At the PW91 level, a neutral Co antisite on the Fe site in α′-CoFe (32-atom simulation cell) shows a density of states within about 0.4 eV of the Fermi level of 0.834 states/eV per atom, a spin polarisation near the Fermi level of -63.98 %, a net spin moment of the cell of 69.84 μB and a largest spin moment on one atom of 2.697 μB.
At the PBEsol level, LiPd7 (Fm-3m) (remark: doubtful) shows a density of states within about 0.4 eV of the Fermi level of 1.137 states/eV per atom.
According to PBE, a Se substitutional on Sb (next to 1 Ge and 3 Sn) in ordered Sn$_{0.5}$Ge$_{0.5}$Sb (R3m, #160) (doped with 6.25% selenium) has a density of states within about 0.4 eV of the Fermi level of 0.389 states/eV per atom.
At the r2SCAN level, a neutral interstitial N atom in Ag1 Mo3 (P2/m, #10) (24-atom simulation cell) shows a density of states within about 0.4 eV of the Fermi level of 0.638 states/eV per atom.
According to PBE, rocksalt lanthanum antimonide has a density of states within about 0.4 eV of the Fermi level of 0.170 states/eV per atom.
According to PBEsol, an As substitutional on C in C1 Si7 (Amm2, #38) (on 1 of 4 sublattice sites) has a density of states within about 0.4 eV of the Fermi level of 0.124 states/eV per atom.
At the PBEsol level, Cu4 Sc3 Y1 (Im$\bar{3}$m, #229) shows a density of states within about 0.4 eV of the Fermi level of 0.775 states/eV per atom, a shear modulus (Hill average) of 41.12 GPa, a Young's modulus (Hill average) of 107.3 GPa, a highest zone-centre vibration of the computed cell of 212.3 cm⁻¹, an energy of mixing from YCu and ScCu in the Pm-3m structure of 23.39 meV/atom and a Poisson's ratio (Hill average) of 0.305.
According to r2SCAN, Ni2 Si2 Y1 (I4/mmm, #139) has a density of states within about 0.4 eV of the Fermi level of 0.568 states/eV per atom.
According to PBEsol, a neutral C vacancy defect (next to 2 Nb and 3 Ta) in ordered Ta$_{0.5}$Nb$_{0.5}$C (P$\bar{6}$m2, #187) (32-atom simulation cell) has a density of states within about 0.4 eV of the Fermi level of 0.396 states/eV per atom.
According to r2SCAN, S substituting for N in TiMoN (C2/c) (1 in 10) has a density of states within about 0.4 eV of the Fermi level of 0.519 states/eV per atom.
According to PBEsol, an Ag substitutional on Ir in Ir1 Si4 Ti3 (Pm, #6) (on 1 of 4 sublattice sites) has a density of states within about 0.4 eV of the Fermi level of 0.548 states/eV per atom.
According to r2SCAN, a Zr substitutional on Ti in ordered Hf$_{0.75}$Ti$_{0.25}$N (Pm$\bar{3}$m, #221) (on 1 of 4 sublattice sites) has a density of states within about 0.4 eV of the Fermi level of 0.329 states/eV per atom.
At the PBE level, PtCuS2 (P4/mmm) (remark: doubtful) shows a density of states within about 0.4 eV of the Fermi level of 0.549 states/eV per atom.
At the PBE level, Ti substituting for Hf in MgHfB4 (Pmmm) (25% Ti) shows a density of states within about 0.4 eV of the Fermi level of 0.232 states/eV per atom.
At the rSCAN level, Mo1 Re1 S2 Te2 (P3m1, #156) shows a density of states within about 0.4 eV of the Fermi level of 0.401 states/eV per atom.
At the PBEsol level, a C substitutional on B (site 1 of 4) in B4 Fe3 Ni1 (Pm, #6) (doped with 25% carbon) shows a density of states within about 0.4 eV of the Fermi level of 0.689 states/eV per atom, a spin polarisation near the Fermi level of -32.96 %, a net spin moment of the cell of 1.772 μB and a largest spin moment on one atom of 0.677 μB.
According to PBE, Cd2 Eu3 Hg2 Lu1 (P$\bar{4}$m2, #115) (remark: doubtful) has a density of states within about 0.4 eV of the Fermi level of 1.692 states/eV per atom and a spin polarisation near the Fermi level of 64.30 %.
According to r2SCAN, pyrite-type platinum diantimonide has a density of states within about 0.4 eV of the Fermi level of 0.136 states/eV per atom.
Experimentally, Co5 Y1 (P6/mmm) has an ordered moment of 1.48 μB (for Co, 290 K, neutron powder diffraction). According to r2SCAN, Co5 Y1 (P6/mmm, #191) has a density of states within about 0.4 eV of the Fermi level of 1.046 states/eV per atom, a spin polarisation near the Fermi level of -73.81 % and a largest spin moment on one atom of 1.751 μB.
At the PBEsol level, Ga substituting for Al (next to 7 Al and 5 Ni) in Ni3Al5 (C2/m) (1 in 20) shows a density of states within about 0.4 eV of the Fermi level of 0.407 states/eV per atom.
In the lab, Nb (Im-3m) shows a plasma energy of 7.91 eV (from infrared Drude fit, optical) and a product of resistivity and mean free path of 3.7 10⁻¹⁶ Ω m² (the empirical constant of Goodman and Kuhn). According to PBEsol, niobium has a density of states within about 0.4 eV of the Fermi level of 1.373 states/eV per atom, a Drude plasma energy (mean over directions) of 9.121 eV and a resistivity times mean free path, ρλ (mean over directions) of 3.954 10⁻¹⁶ Ω m².
According to PBE, a neutral Hf antisite on the Mg site in C4 Hf1 Mg1 Os2 (P4mm, #99) (32-atom simulation cell) has a density of states within about 0.4 eV of the Fermi level of 0.396 states/eV per atom.
At the PBEsol level, a neutral interstitial C atom in C15 Laves phase BaRh$_2$ (24-atom simulation cell) shows a density of states within about 0.4 eV of the Fermi level of 1.228 states/eV per atom.
At the PW91 level, a Fe substitutional on Co (site 3 of 3) in Co5 Pd1 (P$\bar{6}$m2, #187) (doped with 20% iron) shows a density of states within about 0.4 eV of the Fermi level of 1.015 states/eV per atom, a spin polarisation near the Fermi level of -59.37 %, a net spin moment of the cell of 9.571 μB and a largest spin moment on one atom of 2.631 μB.
According to PBE, a neutral Si vacancy defect in Cd1 H6 Si1 (R$\bar{3}$, #148) (32-atom simulation cell) has a density of states within about 0.4 eV of the Fermi level of 0.139 states/eV per atom.
At the PBEsol level, a Nb substitutional on Ta in C2 Ta1 Ti1 (R$\bar{3}$m, #166) (on 1 of 7 sublattice sites) shows a density of states within about 0.4 eV of the Fermi level of 0.292 states/eV per atom.
According to WC, nickel disulfide (Pnma, #62) has a density of states within about 0.4 eV of the Fermi level of 0.689 states/eV per atom.
According to PBE, a neutral Bi vacancy in CaHgBi (F-43m) (24-atom cell) has a density of states within about 0.4 eV of the Fermi level of 0.392 states/eV per atom.
According to LDA, a B substitutional on Si (next to 1 Ge and 3 Si) in Ge1 Si1 Sn1 (P3m1, #156) (doped with 12.5% boron) has a density of states within about 0.4 eV of the Fermi level of 0.142 states/eV per atom.
According to r2SCAN, Au2 Ge2 Li1 Na1 (Imm2, #44) has a density of states within about 0.4 eV of the Fermi level of 0.251 states/eV per atom.
At the r2SCAN+rVV10 level, a neutral native La interstitial in As2 La1 Pd2 (I4/mmm, #139) (25-atom simulation cell) shows a density of states within about 0.4 eV of the Fermi level of 0.340 states/eV per atom.
According to rev-vdW-DF2, ordered Hf$_{0.5}$Ti$_{0.5}$Se$_2$ (P$\bar{3}$m1, #164) has a density of states within about 0.4 eV of the Fermi level of 0.233 states/eV per atom.